Computed values

Formula, Symmetry, Case, Functional, Remark, Result, experiment
Zr2S3Se, -, "sheet, +0.8% biaxial strain in its plane", GFN1-xTB (tight binding), -, strain energy per atom 1.440 meV atom⁻¹; average in-plane stress (tensile positive) 0.739 N/m, -
cubic perovskite caesium germanium chloride, -, -, LDA, -, volume per atom 27.0 A^3/atom, -
CuSnO2, No. 99, -3% [100] uniaxial strain, PBE+D3(BJ), -, D(E) averaged from about 0.2 eV below to about 0.2 eV above E_F 0.408 states/eV per atom; Fermi-surface average of v_F 3.510 10⁵ m/s; axial stress under uniaxial loading (tensile positive) -4.026 GPa, -
AlBN2, No. 187, -, r2SCAN+rVV10, -, crystal density 2.423 g/cc; mean nearest-neighbor separation 1.654 Å; cell parameter a 2.864 Å; cell parameter along the c axis 6.347 Å; average distance from the Al site to its 3 nearest neighbors 1.654 Å, -
Fe3Ge2, No. 187, -, PET-OMat-S (machine-learned potential), -, G_VRH 62.27 GPa; Young's modulus E in the Hill approximation 161.5 GPa; C11 225.5 GPa; C12 119.5 GPa; C13 54.76 GPa; C33 284.1 GPa, -
SnSiSb2, P4/mmm, -, MACE-MPA-0 (machine-learned potential), -, G_VRH 8.17 GPa; Young's modulus E in the Hill approximation 23.41 GPa; C11 69.06 GPa; C12 62.60 GPa; C13 52.25 GPa; C33 57.72 GPa, -
germanium carbide, No. 51, -, GFN1-xTB (tight binding), -, D(E) averaged from about 0.2 eV below to about 0.2 eV above E_F 0.117 states/eV per atom, -
platinum(IV) selenide, -, "two-dimensional (2D) nanosheet, +1% in-plane uniaxial strain perpendicular to the shortest lattice vector, other dimensions fixed", r2SCAN, -, electron affinity χ 4.41 eV, -
InGaN2, No. 156, -, LDA, -, cell parameter a 3.324 Å; cell parameter along the c axis 5.460 Å; crystal density 6.755 g/cc; mean nearest-neighbor separation 1.977 Å; shortest center-to-vertex distance in the In coordination polyhedron 2.086 Å; maximum distance from In to its first-shell neighbors 2.152 Å, -
W3Mo5N8, No. 164, -, PET-OMAD-S (machine-learned potential), without LO-TO splitting, ω_max(Γ) 650 cm⁻¹, -
HfZr2TiN2, No. 38, -, optB88-vdW, -, D(E) averaged from about 0.2 eV below to about 0.2 eV above E_F 0.514 states/eV per atom, -
TiCr2Ge6, No. 21, "(001) biaxial strain, ε = -1.5%", PET-OMat-S (machine-learned potential), -, strain energy per atom 4.403 meV atom⁻¹; half-trace of the in-plane stress tensor (compression negative) -3.314 GPa, -
LaCo4Ni3O12, No. 204, -, r2SCAN, -, largest atomic spin magnetic moment 1.650 μ_B, -
TiSn2S3Se3, No. 156, "(0001) biaxial strain, ε = +0.8%", PBE+D3(BJ), doubtful: the gap is so narrow that the bands may be inverted, m_e* 0.76 m_0, -
Co2AgAl, No. 187, -, optB88-vdW, -, calculated band gap 0.00 eV, -
4H-carborundum, No. 186, "(0001) biaxial strain, ε = -1%", PBE, -, cell parameter a 3.063 Å; cell parameter along the c axis 10.15 Å; crystal density 3.230 g/cc; mean nearest-neighbor separation 1.880 Å; shortest center-to-vertex distance in the C coordination polyhedron 1.879 Å; maximum distance from C to its first-shell neighbors 1.902 Å, "unstrained SiC (4H, P63mc): a = 3.08 Å (may contain about 1 at% Al, X-ray diffraction), density 3.16 g/cm³"
zinc(II) sulfide, No. 186, P63mc starting geometry (form 1), PBEsol, -, formation energy from the elements -0.81 eV per atom, "ZnS (sphalerite, F-43m): formation enthalpy -1.0674 eV/atom (298.15 K)"
Rb2SrSnIBr5, No. 47, -, PBEsol, -, volume per atom 41.3 A^3/atom, -
Ge2SSe, -, "two-dimensional (2D) nanosheet, +4% uniaxial strain along the shortest lattice vector", LDA, without LO-TO splitting, ω_max(Γ) 315 cm⁻¹, -
Li2Ag2SeTe, No. 99, -, PET-MAD-S 1.6 (machine-learned potential), -, lowest zone-centre optic mode frequency (negative when imaginary) -54.01 cm⁻¹, -
B2 CoGa, No. 221, -, LDA, -, D(E) averaged from about 0.2 eV below to about 0.2 eV above E_F 0.597 states/eV per atom, -
W2Se3S, -, sheet, HSE06, -, calculated E_g (direct) 2.253 eV, -
RbAgO, No. 139, -, PBE+D4, doubtful, hole conductivity effective mass (directional harmonic mean) 3.221 m_0, -
InAlSb2, No. 8, +1% [001] uniaxial strain, PBEsol, -, hole conductivity effective mass (directional harmonic mean) 0.088 m_0; strain energy per atom 0.542 meV atom⁻¹; axial stress under uniaxial loading (tensile positive) 0.550 GPa, -
AlB2-type niobium diboride, -, +2% [0001] uniaxial strain, PBEsol, -, volume per atom 9.2 A^3/atom, -
trigonal tellurium, No. 154, -, rev-vdW-DF2, -, volume per atom 33.5 A^3/atom, volume 33.77 Å³/atom (diffraction)
KCoAsO4, No. 148, -, PBE+U, -, largest atomic spin magnetic moment 2.730 μ_B, -
Li4AgCl5, R-3m, +1% uniaxial strain along [11-20], PET-OMAD-S (machine-learned potential), -, volume per atom 17.2 A^3/atom, -
lithium iron dioxide, No. 186, -, r2SCAN, not the ground state, magnetization M 1.25 μB/atom, -
Sn2AsBr, Pmn21, +2% biaxial strain in the (010) plane, rev-vdW-DF2, doubtful, cell parameter along the c axis 4.967 Å, -
manganese dichloride, -, two-dimensional (2D) nanosheet, PET-OMat-S (machine-learned potential), not the ground state, formation energy from the elements -1.29 eV per atom, -
fcc molybdenum, -, -, PBEsol, -, volume per atom 15.5 A^3/atom, Mo (Im-3m): volume 15.58 Å³/atom (diffraction)